Computed values

According to PBEsol, Pd4Te (P-421c) has an average volume per atom of 16.7 Å^3/atom.
At the PET-MAD-S 1.6 (machine-learned potential) level, Hf3Zr3GaBi2 (P-62m, #189) shows an average volume per atom of 22.5 Å^3/atom.
At the HSE06 level, CdSnZnO3 (P2_1/m, #11) shows an average volume per atom of 14.2 Å^3/atom.
At the PET-OMat-S (machine-learned potential) level, TiAg2 (P4/nmm, #129) shows an average volume per atom of 17.6 Å^3/atom.
At the PBEsol level, Fe3Pt5Ni2 (P2/m, #10) shows an average volume per atom of 13.2 Å^3/atom.
According to SevenNet-0 (machine-learned potential), Ba3In2As3P (Cm, #8) has an average volume per atom of 31.8 Å^3/atom.
At the r2SCAN+D3(BJ)-ATM level, Ti5Ir6Zn (Immm, #71) shows an average volume per atom of 14.5 Å^3/atom.
According to SevenNet-0 (machine-learned potential), K2NiF4-type Sr2SnO4 (I4/mmm, #139) has an average volume per atom of 15.4 Å^3/atom.
At the PET-OMat-S (machine-learned potential) level, MgCu2 (P6_3/mmc, #194) shows an average volume per atom of 14.4 Å^3/atom. Experimentally, MgCu2 (Fd-3m) has a volume of 14.42 Å³/atom (diffraction).
At the PET-OMat-S (machine-learned potential) level, Sc2Pd2Pb (P4/mbm, #127) shows an average volume per atom of 19.9 Å^3/atom.
At the r2SCAN+rVV10 level, TaNiGe (Pnma, #62) shows an average volume per atom of 13.9 Å^3/atom.
According to r2SCAN, Sr2Cu (C2/m) has an average volume per atom of 38.8 Å^3/atom.
According to GFN1-xTB (tight binding), Ga4Al2As3P3 (C2, #5) has an average volume per atom of 22.5 Å^3/atom.
At the PET-MAD-S 1.6 (machine-learned potential) level, ordered CsLiSe0.75S0.25 (Cm, #8) shows an average volume per atom of 38.0 Å^3/atom.
According to PET-MAD-S 1.6 (machine-learned potential), BaSiF6 (Fm-3m, #225) has an average volume per atom of 19.7 Å^3/atom. Experiment gives BaSiF6 (R-3m) a volume of 13.08 Å³/atom (diffraction).
According to HSE06, B2 MoW (Pm-3m) has an average volume per atom of 15.6 Å^3/atom.
At the r2SCAN level, ScAgSnS4 (Imma, #74) shows an average volume per atom of 22.3 Å^3/atom.
According to PBEsol, ordered Ca2Sn0.5Ge0.5Te3 (C2/m, #12) has an average volume per atom of 30.5 Å^3/atom.
According to r2SCAN, Mg4In2AsPN8 (Pm, #6) has an average volume per atom of 12.3 Å^3/atom.
According to PBEsol, Sc3AsSe2 (C2/m) has an average volume per atom of 19.7 Å^3/atom.
At the SCAN+rVV10 level, galena (PbS) shows an average volume per atom of 26.2 Å^3/atom. In the lab, it shows a volume of 25.86 Å³/atom (120 K, diffraction).
At the PET-OMAD-S+D3(BJ) (machine-learned potential) level, Ga2S2Te (Cc, #9) shows an average volume per atom of 23.5 Å^3/atom.
According to PBEsol, Mg4LaIr2 (P4_2/mnm, #136) has an average volume per atom of 20.1 Å^3/atom.
At the PBEsol+SOC level, SrPtAl6 (P4/mmm, #123) shows an average volume per atom of 19.7 Å^3/atom.
At the r2SCAN level, V4AuAlB2 (Amm2) shows an average volume per atom of 12.6 Å^3/atom.
At the r2SCAN level, Sc3Pd2Cu (P4/mmm, #123) shows an average volume per atom of 17.6 Å^3/atom.
At the PBEsol level, ZrIrSi (Pnma) shows an average volume per atom of 15.8 Å^3/atom.
According to PET-OMat-S (machine-learned potential), HfPdNiAl (P-6m2, #187) has an average volume per atom of 15.8 Å^3/atom.
According to r2SCAN, MnAu6Ag2 (C2/m, #12) has an average volume per atom of 17.2 Å^3/atom.
According to HSE06, ZrTaNi4Si4 (Cmmm) has an average volume per atom of 13.0 Å^3/atom.
According to PET-OMat-S (machine-learned potential), Cd5Se2Te3 (Imm2) has an average volume per atom of 33.7 Å^3/atom.
At the PBEsol level, Zr3GeO (Cmcm, #63) shows an average volume per atom of 16.3 Å^3/atom.